r2SCAN+D4 predicts that Li2I3 in C2/m, #12 has a magnetic moment of 0.00 μB/atom. DFT-r2SCAN predicts that Rb3Zn7TlSn6Sb10 in R3c (temperature: 300) has a lattice contribution to the c-axis thermal conductivity at 300 K from Boltzmann transport theory at the r2SCAN level of 0.40 W/m·K. r2SCAN, with independent particles predicts that Fe3Cr3W8N16 in P-3m1, #164 (gap: HSE06, wavelength: 248, period: 100, width: 30, height: 150) has an optical constant n of the film at a wavelength of 248 nm of 2.88 and a k (film, λ = 248 nm) of 2.10. r2SCAN, from the optical spectrum predicts that Sr2TiWO6 in Fm-3m, #225 has an intraband plasma frequency of 4.58 eV. r2SCAN+DMFT at 600 K with no U on the anions, paramagnetic gives NbSi2N4 in R3m, #160 (double counting: following, bands: r2scan, kelvin: 600, wavelength: 633) a lowest plasmon energy (DMFT, best-conducting or mean polarization) of 1.03 eV. r2SCAN+rVV10 gives a (01-12) slab of As5Te4 in P-3m1, #164 an E_vac − EF of 4.62 eV. the bands' velocities (r2SCAN, with PBEsol's spin-orbit correction) gives PtTe in R-3m, #166 (spin-orbit: if heavy) a ħω_p (r2SCAN, incl. any SOC correction) of 5.43 eV. r2SCAN0 gives Ba2HgF6 in P-3m1 a calculated smallest valence-to-conduction band separation at the same k-point of 6.39 eV, a crystal density of 6.69 g cm⁻³ and an E_compound − E_competing phases of 55 meV per atom. r2SCAN, for the best-conducting or the mean polarisation predicts that Ag2AlO2 in R-3m, #166 has an interband onset energy (interband ε₂ = 1, best-conducting or average polarisation) of 1.97 eV and a lowest plasmon energy for the electric field along the most conductive direction or averaged over directions of 1.71 eV. strained cells' stresses (r2SCAN) gives sulvanite-type copper tantalum telluride (temperature: 600, bands: hse06, carriers: electrons, doping: 19) an input longitudinal modulus for the AMSET calculation of 65 GPa. DFT-r2SCAN gives Zr8C3N4 in C2/m, #12 a crystal density of 6.82 g cm⁻³, an E_compound − E_competing phases of 24 meV per atom, a crystal binding energy relative to isolated atoms of 7.33 eV per atom and a density of states at the Fermi level of 0.18 per eV per atom. As measured, Zn3(PO4)2 (C2/c) has a volume of 12.80 Å³/atom (diffraction). r2SCANh predicts that β-trizinc bis(orthophosphate) in P21/c, #14 has a volume per atom of 11.2 Å³ per atom.